| crystal | space group | system | functional | volume [Å³/atom] | expt. |
|---|---|---|---|---|---|
| Cs2Sb2SeTe3 | P1 | - | DFT-PBEsol | 43.5 | - |
| BiGe2SbSe5 | Cm, monoclinic | - | PET-OMat-S (machine-learned potential) | 27.9 | - |
| As4SiSnZn2 | I-4, tetragonal | - | DFT (r2SCAN) | 23.3 | - |
| MoNi2Ti3 | P4/mmm, tetragonal | - | r²SCAN+rVV10 | 14.0 | - |
| As3GaIn3N | Cm, monoclinic | - | HISS | 22.9 | - |
| La4Zn | I4/mmm | - | vdW-DF3-opt1 | 31.1 | - |
| S3TaTeW | P3m1, trigonal | +2% uniaxial strain along [1-100] | r²SCAN+D3(BJ) | 20.5 | - |
| La2Hf2O5Se2 | I4/mmm | - | DFT (r2SCAN) | 18.6 | - |
| Ca2CdO3 | Immm, orthorhombic | - | MACE-MPA-0 (machine-learned potential) | 13.9 | - |
| Li2S3Si | Imm2, orthorhombic | - | DFT-PBEsol | 19.0 | - |
| Ta2W2Mo | I4mm | +2% uniaxial strain along [100] | hybrid DFT (HSE06) | 16.6 | - |
| Ti2VZn | P4/mmm, tetragonal | - | DFT (r2SCAN) | 15.3 | - |
| ScAl4Sb3P2 | P1 | - | DFT-PBEsol | 26.1 | - |
| GeMgN4Sc2 | I-42m, tetragonal | - | DFT (LDA) | 12.8 | - |
| CGe3Pb4 | P-4m2, tetragonal | - | DFT-PBEsol | 28.0 | - |
| InGaTe3 | Cmc21 | - | r²SCAN+D3(BJ) | 32.2 | - |
| gallium diiodide | C2/m, monoclinic | - | rVV10 | 40.6 | GaI2 (R3c): volume = 39.97 Å³/atom (diffraction) |
| CoRu7 | Fm-3m, cubic | - | DFT-PBEsol | 13.0 | - |
| CdI2-type SiS2 | P-3m1 | -0.5% uniaxial strain along [11-20] | rVV10 | 18.6 | unstrained SiS2 (I-42d): volume = 21.34 Å³/atom (diffraction) |
| wurtzite beryllium oxide | P63mc, hexagonal | - | WC | 6.9 | volume = 6.90 Å³/atom (diffraction) |
| Al3As2Sb | I-4m2, tetragonal | at 6 GPa | HSEsol | 22.8 | - |
| Ta4Ti3 | P6/mmm, hexagonal | - | r²SCAN+SOC | 17.6 | - |
| S2Sb | C2/m, monoclinic | +1% biaxial strain in the (001) plane | HSE06+D3(BJ) | 21.9 | - |
| AgGaZr4 | I422, tetragonal | - | SG4 | 20.2 | - |
| AgNaPo | P4/nmm, tetragonal | - | DFT (LDA) | 25.2 | - |
| Hg3MgS2Se2 | R3m, rhombohedral | - | MACE-MPA-0 (machine-learned potential) | 22.4 | - |
| Ag2CdSeSiTe3 | Cm, monoclinic | - | DFT (LDA) | 28.6 | - |
| Ga2MoTa2V | P-4m2, tetragonal | - | DFT (LDA) | 15.1 | - |
| Au3Pt | C2/m, monoclinic | - | MACE-MPA-0 (machine-learned potential) | 17.3 | - |
| CGe2Pt3Ti3 | I-4m2, tetragonal | - | hybrid DFT (HSE06) | 16.3 | - |
| NiSiY | P4/nmm, tetragonal | - | DFT-PBEsol | 17.2 | - |
| InAl4P4As | R3m | - | DFT (LDA) | 21.5 | - |